First-principles data

1. monoclinic Ag3In(PO4)2 in C2/m: r2SCAN (remark: has imaginary modes) high-frequency dielectric constant 3.62, refraction index 1.90, Δn 0.033, optical reflectivity at photon energies below Eg 0.097, electronic polarizability 19.7 Å³ per formula unit, ωLO,max 1147 cm-1
2. hexagonal BaSr3Mn4O12 in P-6m2: HSE06 high-frequency dielectric constant 5.35, refraction index 2.31, Δn 0.304, optical reflectivity at photon energies below Eg 0.157, electronic polarizability 33.8 Å³ per formula unit
3. tavorite LiFe(SO4)F in P-1: HSE06 high-frequency dielectric constant 2.51, refraction index 1.58, Δn 0.032, optical reflectivity at photon energies below Eg 0.051, electronic polarizability 7.29 Å³ per formula unit
4. monoclinic WO(SO4)2 in P21/c: HSE06 high-frequency dielectric constant 2.71, refraction index 1.65, Δn 0.075, optical reflectivity at photon energies below Eg 0.060, electronic polarizability 13.9 Å³ per formula unit
5. ZnAl2Te2Se2 in P1: HSE06 high-frequency dielectric constant 6.43, refraction index 2.54, Δn 0.055, optical reflectivity at photon energies below Eg 0.189, electronic polarizability 29.1 Å³ per formula unit
6. tetragonal sodium tetrasulfide (NaS2) in I-42d: HSE06 high-frequency dielectric constant 4.00, refraction index 2.00, Δn 0.187, optical reflectivity at photon energies below Eg 0.111, electronic polarizability 8.09 Å³ per formula unit
7. hexagonal molybdenum disulfide (MoS2) in P-6m2: r²SCAN and r²SCAN+rVV10 high-frequency dielectric constant 10.2, vibrational part of the static dielectric constant 0.07, refraction index 3.20, Δn 1.634, optical reflectivity at photon energies below Eg 0.275, electronic polarizability 10.7 Å³ per formula unit [experiment: MoS2 (2H, P63/mmc): electronic permittivity 15.2 (in the basal plane, 298 K, Lorentz oscillator reflectance fit); MoS2 (layered, uniaxial, P63/mmc): size of the birefringence 1.34 (at 1550 nm, optically negative, spectroscopic ellipsometry); MoS2 (molybdenite, P63/mmc): refractive index 4.7 (at 589.3 nm)]
8. tetragonal Cd4ZnO5 in I4: r2SCAN high-frequency dielectric constant 5.69, vibrational part of the static dielectric constant 16.6, refraction index 2.39, Δn 0.005, optical reflectivity at photon energies below Eg 0.167, electronic polarizability 18.1 Å³ per formula unit
9. monoclinic Ba3B6O11(OH)2 in Pc: HSE06 high-frequency dielectric constant 2.75, refraction index 1.66, Δn 0.012, optical reflectivity at photon energies below Eg 0.061, electronic polarizability 24.4 Å³ per formula unit
10. orthorhombic BiMg2VO6 in Cmcm: HSE06 high-frequency dielectric constant 3.58, refraction index 1.89, Δn 0.144, optical reflectivity at photon energies below Eg 0.095, electronic polarizability 14.6 Å³ per formula unit
11. BiOS in I4/mmm: r²SCAN and r²SCAN+rVV10 high-frequency dielectric constant 8.90, vibrational part of the static dielectric constant 46.9, refraction index 2.98, Δn 0.208, optical reflectivity at photon energies below Eg 0.248, electronic polarizability 9.66 Å³ per formula unit
12. rhombohedral Sr3BiRhO6 in R-3c: HSE06 high-frequency dielectric constant 4.80, refraction index 2.19, Δn 0.367, optical reflectivity at photon energies below Eg 0.139, electronic polarizability 21.5 Å³ per formula unit